Simulation summary

Task: estimate the r2SCAN-L result for Pd2Ag2Ga [Fmmm, orthorhombic].
Answer: mean atomic volume 16.0 A^3/atom

Q: What does PET-OMat-S (machine-learned potential) give for Mg2SeTe [P4/mmm]?
A: The mean atomic volume is 23.9 A^3/atom.

Q: What does PBEsol give for alpha-Sn [Fd-3m]?
A: The mean atomic volume is 35.0 A^3/atom.
As measured, it has a volume of 34.19 Å³/atom (diffraction).

Q: What does r2SCAN give for RhGeO4 [Cmmm, orthorhombic] (ε_[010] = +1%, uniaxial)?
A: The mean atomic volume is 10.0 A^3/atom.